Calculated properties

* Mg2Cd (space group Fm-3m): DFT (LDA) density of states within about 0.2 eV of the Fermi level 0.464 states/eV per atom, mean Fermi velocity 9.898 10⁵ m/s
* Cs2IBr (space group R-3m): revPBE mean electronic relative permittivity 2.569
* RbP2BiSe6 (space group P2_1): PBE+D3(BJ) (remark: doubtful: it includes the strain energy of another functional's geometry) energy of formation -0.39 eV per atom
* BaPbZr2O6 (space group P4/mmm): DFT (LDA) (remark: doubtful) hole mass (harmonic mean over directions) 1.488 m_e
* TaSiC2 (space group P6_3mc): SevenNet-l3i5 (machine-learned potential) energy of formation -0.02 eV per atom
* C14 SrMg2 (space group P6_3/mmc), on the lattice of BaMg2: DFT (LDA) density of states within about 0.4 eV of the Fermi level 0.755 states/eV per atom
* Hf2ZrSnO8 (space group Pmm2): DFT (PBEsol) density 8.682 g/cm³, mean distance to the nearest neighbour 2.050 Å, lattice constant a 3.563 Å, lattice constant b 3.568 Å, lattice constant c 10.46 Å, mean distance from the Sn site to its 4 nearest neighbours 2.057 Å
* SiTeO4 (space group Cmmm): PBE+D3(BJ) volume 11.3 Å³ per atom
* 1T-SnSe2 (space group P-3m1): DFT (LDA) volume 24.7 Å³ per atom [observed: volume = 25.73 Å³/atom (diffraction)]
* PHF2 (space group P212121), +2% biaxial strain in the (001) plane, other dimensions held: PBE0@PBE computed smallest direct gap 5.155 eV
* PtPdSi2 (space group Pmc2_1), +3.6% biaxial strain in the (010) plane: DFT (PBEsol) density of states within about 0.2 eV of the Fermi level 0.240 states/eV per atom, energy relative to the unstrained cell 26.84 meV/atom, mean in-plane stress, positive in tension 8.020 GPa
* tetragonal SrHfO3 (space group I4/mcm): DFT (PBE) computed band gap 4.18 eV [observed: SrHfO3 (cubic perovskite, Pm-3m): band gap = 6.1 eV]
* NbMoS4 (space group P-6m2), +1% uniaxial strain along [1-100]: PBE+D3(BJ) volume 18.0 Å³ per atom
* TiHfCo2Si2 (space group P2_1/m), on the lattice of TiVCo2Si2: DFT (PBE) density of states within about 0.4 eV of the Fermi level 0.707 states/eV per atom
* Cu2GeO2 (space group C2/c): DFT (PBE) lowest optical phonon at the zone centre (negative if imaginary) 33.83 cm⁻¹
* HfTiC2 (space group R-3m), -2.25% biaxial strain in the (0001) plane: DFT (r2SCAN) (remark: doubtful) energy relative to the unstrained cell 21.33 meV/atom
* KLaNBr (space group R3m), +1.6% biaxial strain in the (11-20) plane, other dimensions held: AM05 energy relative to the unstrained cell 3.747 meV/atom, mean in-plane stress, positive in tension 1.421 GPa
* TaVSe5 (space group I4mm), at 3 GPa: DFT (PBE) change in volume -7.777 %
* In3GaSe2S2 (space group P3m1), +4.5% biaxial strain in the (0001) plane: DFT (LDA) (remark: doubtful: it includes the strain energy of another functional's geometry) energy relative to the unstrained cell 43.59 meV/atom
* Li2AgCl3 (space group Immm), +1.6% biaxial strain in the (100) plane: DFT (PBE) (remark: doubtful) hole mass (harmonic mean over directions) 1.339 m_e
* MoAs (space group I4_1md): DFT (PBEsol) density of states within about 0.2 eV of the Fermi level 0.703 states/eV per atom, mean Fermi velocity 3.475 10⁵ m/s, shear modulus (Hill average) 90.78 GPa, Young's modulus (Hill average) 237.2 GPa, elastic constant C11 323.5 GPa, elastic constant C12 171.2 GPa
* Zn4Te3S (space group P-43m), -2.4% biaxial strain in the (001) plane: DFT (PBEsol) hole mass (harmonic mean over directions) 0.201 m_e, energy relative to the unstrained cell 7.393 meV/atom, mean in-plane stress, positive in tension -1.859 GPa
* LaB6 (space group Pm-3m), +1.5% uniaxial strain along [001]: optB88-vdW volume 10.4 Å³ per atom [observed: unstrained LaB6 (Pm-3m): volume = 10.26 Å³/atom (diffraction)]
* Co6Pd (space group C2/m), +2.4% biaxial strain in the (001) plane, other dimensions held: DFT (PBEsol) net moment 1.49 μB per atom
* sinoite (Si2N2O), -1% uniaxial strain along [100]: DFT (PBE) lowest optical phonon at the zone centre (negative if imaginary) 171.3 cm⁻¹
* Ta2Nb3N5 (space group R-3m), at 20 GPa: DFT (r2SCAN) lattice constant a 3.065 Å, lattice constant c 37.49 Å, density 11.61 g/cm³, mean distance to the nearest neighbour 2.155 Å, shortest distance from N to its first shell of neighbours 2.135 Å, longest distance from N to its first shell of neighbours 2.195 Å
* Ag2Pb (space group Fm-3m): PET-MAD-S 1.6 (machine-learned potential) elastic constant C11 37.32 GPa, elastic constant C12 50.49 GPa, elastic constant C44 -6.15 GPa
* BaGdSi4 (space group Immm), -1% biaxial strain in the (010) plane: DFT (PBEsol) longest distance from Gd to its first shell of neighbours 3.075 Å, strain normal to the (010) plane 0.813 %
* Si4GeSn3 (space group P2): GFN1-xTB (tight binding) (remark: without LO-TO splitting) top optical phonon 453 cm⁻¹
* Ti2CSi (space group Pmmn): DFT (PBE) density of states within about 0.2 eV of the Fermi level 0.400 states/eV per atom
* SnPb3O4 (space group I4mm): SCAN mean electron mass 0.32 electron masses
* SnGeSe2, ultrathin sheet: rev-vdW-DF2 lowest optical phonon at the zone centre (negative if imaginary) 49.56 cm⁻¹